Benchmark for nickeline (NiAs)

Formation energy
- calculated, LDA: -0.299 eV/atom
- calculated, PET-OMat-S (machine-learned potential): -0.283 eV/atom
- calculated, revPBE: -0.239 eV/atom
- calculated, PBE: -0.281 eV/atom
- calculated, r2SCAN-L: -0.251 eV/atom
- calculated, PW91: -0.199 eV/atom
- calculated, r2SCAN+rVV10: -0.311 eV/atom
- calculated, PBEsol: -0.334 eV/atom
- calculated, MACE-MPA-0 (machine-learned potential): -0.288 eV/atom
- calculated, SevenNet-0 (machine-learned potential): -0.299 eV/atom
- calculated, r²SCAN: -0.292 eV/atom
- experiment: -72 kJ/mol, or -0.373 eV/atom (formation enthalpy, hexagonal, 298 K)
- experiment: -73.291 kJ/mol, or -0.37981 eV/atom (formation enthalpy, single crystal, 298.15 K)
- experiment: -73.3 kJ/mol, or -0.38 eV/atom (formation enthalpy, 298.15 K)

Volume
- calculated, optB88-vdW: 14.86 Å³/atom
- calculated, revPBE: 14.89 Å³/atom
- calculated, SCAN: 13.75 Å³/atom
- calculated, r2SCAN+rVV10: 13.95 Å³/atom
- calculated, MS2: 13.73 Å³/atom
- calculated, vdW-DF2: 16.2 Å³/atom
- calculated, TPSS: 14.17 Å³/atom
- calculated, PBEsol: 13.89 Å³/atom
- calculated, revTPSS: 13.84 Å³/atom
- calculated, PET-OMat-S (machine-learned potential): 14.37 Å³/atom
- calculated, LDA: 13.51 Å³/atom
- calculated, PBE: 14.55 Å³/atom
- calculated, r²SCAN: 14.09 Å³/atom
- calculated, SevenNet-l3i5 (machine-learned potential): 14.46 Å³/atom
- experiment: 14.07 Å³/atom (diffraction)

Density
- calculated, PBE: 7.627 g/cm³
- calculated, PBEsol: 7.989 g/cm³
- calculated, r2SCAN-L: 7.69 g/cm³
- calculated, r2SCAN+rVV10: 7.95 g/cm³
- calculated, r²SCAN: 7.87 g/cm³
- experiment: 7.77 g/cm³ (hexagonal, 298 K)
- experiment: 7.8 g/cm³ (niccolite, specific gravity)